Simulation summary

Q: What does PBE0+SOC give for scheelite-type BaWO4 (shear strain of +3.6% between the [110] and [001] directions) (remark: without LO-TO splitting)?
A: The highest-frequency Γ mode without LO–TO splitting is 960 cm⁻¹.
Experiment gives unstrained BaWO4 (scheelite, I41/a) a highest zone-centre phonon of 926 cm⁻¹ (single crystal, 300 K, Raman scattering).

Q: What does DFT (PBEsol) give for Ta2VC3 (P4/nmm) (remark: without LO-TO splitting)?
A: The highest-frequency Γ mode without LO–TO splitting is 751 cm⁻¹.

Task: estimate the DFT (PBEsol) result for MgZnSi2N4 (I-4) (remark: without LO-TO splitting).
Answer: highest-frequency Γ mode without LO–TO splitting 870 cm⁻¹

Task: estimate the PET-OMat-S (machine-learned potential) result for CdTi4SnC2 (P-6m2) (remark: without LO-TO splitting).
Answer: highest-frequency Γ mode without LO–TO splitting 623 cm⁻¹

Task: estimate the Hartree-Fock result for MgAl2Se4 (I-4) (remark: without LO-TO splitting).
Answer: highest-frequency Γ mode without LO–TO splitting 385 cm⁻¹

Q: What does PET-OMAD-S (machine-learned potential) give for Li2HfZn3 (P4/mmm) (remark: without LO-TO splitting)?
A: The highest-frequency Γ mode without LO–TO splitting is 376 cm⁻¹.

Q: What does AM05 give for La2AuSb (P4/mmm) (remark: without LO-TO splitting)?
A: The highest-frequency Γ mode without LO–TO splitting is 155 cm⁻¹.

Q: What does rigid-ion Morse (force field) give for Mg2ZrO4 (Pbam) (remark: without LO-TO splitting)?
A: The highest-frequency Γ mode without LO–TO splitting is 831 cm⁻¹.

Task: estimate the DFT (r2SCAN) result for KScO2 (R3m) (remark: without LO-TO splitting).
Answer: highest-frequency Γ mode without LO–TO splitting 532 cm⁻¹

Q: What does MACE-MPA-0 (machine-learned potential) give for Ca2LaO3 (P-3m1) (remark: without LO-TO splitting)?
A: The highest-frequency Γ mode without LO–TO splitting is 420 cm⁻¹.

Q: What does GFN1-xTB (tight binding) give for InGa2Al2As5 (I-4m2) (+1.5% uniaxial strain parallel to [110]) (remark: without LO-TO splitting)?
A: The highest-frequency Γ mode without LO–TO splitting is 336 cm⁻¹.

Task: estimate the DFT (r2SCAN) result for SrAcGaO4 (I4mm) (remark: without LO-TO splitting).
Answer: highest-frequency Γ mode without LO–TO splitting 616 cm⁻¹

Task: estimate the DFT (PBEsol) result for SnHgS2 (R3m) (remark: without LO-TO splitting).
Answer: highest-frequency Γ mode without LO–TO splitting 294 cm⁻¹

Task: estimate the SevenNet-l3i5 (machine-learned potential) result for ZrNi2Si2 (I4/mmm) ((001)-plane biaxial strain: +2.4%) (remark: without LO-TO splitting).
Answer: highest-frequency Γ mode without LO–TO splitting 477 cm⁻¹

Task: estimate the HSEsol result for BaAlF6 (Fm-3m) (remark: without LO-TO splitting).
Answer: highest-frequency Γ mode without LO–TO splitting 592 cm⁻¹

Q: What does DFT (PBEsol) give for V2GaC MAX phase (+2.4% uniaxial strain parallel to [11-20]) (remark: without LO-TO splitting)?
A: The highest-frequency Γ mode without LO–TO splitting is 728 cm⁻¹.

Q: What does hybrid DFT (HSE06) give for cubic BaFeO3 (Pm-3m) (+2.4% biaxial (111) strain at constant perpendicular cell length) (remark: without LO-TO splitting)?
A: The highest-frequency Γ mode without LO–TO splitting is 425 cm⁻¹.

Task: estimate the MACE-MPA-0 (machine-learned potential) result for HgZn3STe3 (Amm2) (remark: without LO-TO splitting).
Answer: highest-frequency Γ mode without LO–TO splitting 246 cm⁻¹

Q: What does PET-OMAD-S (machine-learned potential) give for AgZnInS3 (Cm) (remark: without LO-TO splitting)?
A: The highest-frequency Γ mode without LO–TO splitting is 341 cm⁻¹.

Task: estimate the DFT (r2SCAN) result for BeZn2STe2 (P63mc) (remark: without LO-TO splitting).
Answer: highest-frequency Γ mode without LO–TO splitting 579 cm⁻¹

Task: estimate the DFT (r2SCAN) result for Ac2Lu2Te5S (Cm) ((010)-plane biaxial strain: -0.8%) (remark: without LO-TO splitting).
Answer: highest-frequency Γ mode without LO–TO splitting 213 cm⁻¹

Task: estimate the r2SCAN+D3(BJ) result for Cu3Ga3S3Te2Se (P31m) (remark: without LO-TO splitting).
Answer: highest-frequency Γ mode without LO–TO splitting 339 cm⁻¹

Task: estimate the DFT (PBEsol) result for CsSnBr3 (I4/mcm) (remark: without LO-TO splitting).
Answer: highest-frequency Γ mode without LO–TO splitting 151 cm⁻¹

Task: estimate the hybrid DFT (HSE06) result for Rb4HClBr2 (P2/m) (remark: without LO-TO splitting).
Answer: highest-frequency Γ mode without LO–TO splitting 448 cm⁻¹

Task: estimate the PET-OMat-S (machine-learned potential) result for CaCu4In (F-43m) (+1.5% uniaxial strain parallel to [001]) (remark: without LO-TO splitting).
Answer: highest-frequency Γ mode without LO–TO splitting 240 cm⁻¹

Q: What does PET-OMat-S (machine-learned potential) give for Ti2Cd (I4/mmm) (remark: without LO-TO splitting)?
A: The highest-frequency Γ mode without LO–TO splitting is 276 cm⁻¹.

Q: What does DFT (PBEsol) give for BaSrScNbO6 (Cm) (-0.5% biaxial strain in the (001) plane) (remark: without LO-TO splitting)?
A: The highest-frequency Γ mode without LO–TO splitting is 804 cm⁻¹.

Task: estimate the r2SCAN+rVV10 result for 2H-VS2 (P63/mmc) (remark: without LO-TO splitting).
Answer: highest-frequency Γ mode without LO–TO splitting 443 cm⁻¹
As measured, VS2 (P-3m1) has a highest zone-centre phonon of 390 cm⁻¹ (powder, 5 K, far-infrared absorption in a CsI pellet).

Q: What does hybrid DFT (HSE06) give for A15 V3Ir (shear strain of +0.75% between the [001] and [110] directions) (remark: doubtful: the differences between the cells may be largely numerical noise or rounding; without LO-TO splitting)?
A: The highest-frequency Γ mode without LO–TO splitting is 332 cm⁻¹.

Task: estimate the SOGGA11 result for IrCoCuAl (F-43m) (remark: without LO-TO splitting).
Answer: highest-frequency Γ mode without LO–TO splitting 303 cm⁻¹

Task: estimate the PET-OMAD-S (machine-learned potential) result for AgCuAl6 (Cmmm) (remark: without LO-TO splitting).
Answer: highest-frequency Γ mode without LO–TO splitting 321 cm⁻¹

Task: estimate the DFT (PBEsol) result for Ga3In2N4Sb (Imm2) (remark: without LO-TO splitting).
Answer: highest-frequency Γ mode without LO–TO splitting 652 cm⁻¹